DFT results

At the SevenNet-0 (machine-learned potential) level, BaSrZr₂O₆ [Amm2, #38] ((001) plane strained biaxially by +1.2%) shows an E_strain of 3.770 meV per atom and an average in-plane stress (σ_xx + σ_yy)/2 (tensile > 0) of 3.272 GPa.
According to LAK, Sc₂Ni₂Sn [P4/mbm, #127] (+1.5% [001] uniaxial strain) has a D(E) averaged from about 0.2 eV below to about 0.2 eV above E_F of 0.647 states/eV per atom.
According to PBEsol, KLaSn₂O₆ [I4̄2m, #121] ((001) plane strained biaxially by -0.75%) (remark: doubtful) has a hole effective mass (harmonic mean over directions) of 1.388 m₀.
At the LDA+U level, CuAsBr₂I₂ [P2/m, #10] (under 1.5 GPa pressure) (remark: doubtful: the gap is so narrow that the bands may be inverted) shows a hole effective mass (harmonic mean over directions) of 0.540 m₀.
At the HSE03 level, InSb₃STe₂Se₃ [Cm, #8] shows a theoretical band gap of 0.32 eV.
According to PET-OMat-S (machine-learned potential), HfTiNb2N4 [P2/m] (+1% uniaxial strain along [001]) has a V/N of 10.9 Å^3/atom.
According to PET-OMat-S (machine-learned potential), ScAuP [P6̄2m, #189] has a c44 of 39.80 GPa, a polycrystalline Poisson's ratio ν (Hill average) of 0.402, a v_L (polycrystal) of 3.960 km s⁻¹, a polycrystalline transverse sound velocity of 1.603 km s⁻¹ and a θ_D from the mean sound velocity of 208.5 K.
According to LDA, ZrSi₅C₄Ge₂ [R3, #146] has an E_form of 0.06 eV atom⁻¹.
According to HSE06, zincblende gallium nitride [F4̄3m, #216] (+2.4% [001] uniaxial strain) has a theoretical band gap of 2.68 eV. Experiment gives unstrained GaN (F-43m) a band gap of 3.28 eV.
According to rev-vdW-DF2, SnSeTe [P63mc] has an E_form of -0.09 eV atom⁻¹.
At the PBEsol level, MnFeCo₂Ni₄ [C2/m, #12] (-3.6% [001] uniaxial strain) shows a maximum distance from Mn to its first-shell neighbors of 2.473 Å and a mean ε_trans of 1.018 %.
At the SCAN level, B2 MgRh (remark: doubtful) shows a D(E) averaged from about 0.2 eV below to about 0.2 eV above E_F of 0.500 states/eV per atom.